DFT results

Sr2CuO3 (Immm), +2% biaxial strain in the (010) plane; DFT-LDA; atomic volume 14 Å³ per atom; vs experiment: unstrained Sr2CuO3 (Immm): volume = 14.54 Å³/atom (diffraction)
β-CsSiH$_3$; PET-OMAD-S (machine-learned potential); bulk elastic modulus 10 GPa
4H-ZnS (P63mc), +2.4% uniaxial strain along [11-20], other dimensions held; GLLB-SC; computed band gap 3.5 eV; vs experiment: unstrained ZnS (4H, P63mc): band gap = 3.85 eV
Rh3PtGa2 (P2/m), +2% biaxial strain in the (001) plane; DFT (PBEsol); DOS near E$_F$ (about ±0.2 eV) 0.717 states/eV per atom; strain energy 12.46 meV atom⁻¹; average in-plane normal stress (+ tensile, − compressive) 6.844 GPa
hexagonal Y$_2$O$_3$ (P-3m1), shear strain of +5.4% between the [0001] and [11-20] directions; r2SCAN+D3(BJ) (remark: without LO-TO splitting); highest phonon wavenumber at q = 0 (without LO–TO splitting) 524 cm⁻¹; vs experiment: unstrained Y2O3 (Ia-3): highest zone-centre phonon = 592 cm⁻¹ (powder, Raman)
Nb-Zr-Mo compound NbZrMo$_4$ (F-43m); r2SCAN meta-GGA; atomic volume 18 Å³ per atom
Os$_3$As$_2$ (osmium arsenide) (P-3m1); DFT-LDA; E$_{form}$ 0.5 eV/atom
MgHg$_4$SeTe$_4$ (Imm2); DFT (PBEsol) (remark: without LO-TO splitting); highest phonon wavenumber at q = 0 (without LO–TO splitting) 261 cm⁻¹
Zn$_6$SSe$_5$ (P3m1); DFT (PBEsol); atomic volume 22 Å³ per atom
InGaAl2N4 (R-3m); HSE06 hybrid DFT; computed band gap 3.4 eV
Zr3S4Se2 (P31m); DFT-LDA; E$_{form}$ -1.6 eV/atom
Mg4Hg2TeS5 (P1); PET-OMAD-S (machine-learned potential); bulk elastic modulus 52 GPa
Ni-Ag compound NiAg$_5$ (Cmmm), +0.75% (001) biaxial strain; DFT (PBEsol) (remark: without LO-TO splitting); highest phonon wavenumber at q = 0 (without LO–TO splitting) 195 cm⁻¹
Li$_2$CuAs (lithium copper arsenide) (F-43m); PET-OMat-S (machine-learned potential); bulk elastic modulus 65 GPa
Ir-Pd-Cu-Ga compound IrPdCuGa (F-43m); SOGGA; atomic volume 13 Å³ per atom
InGaS$_2$ (indium gallium sulfide) (I4/mcm); SCAN; computed band gap 0.2 eV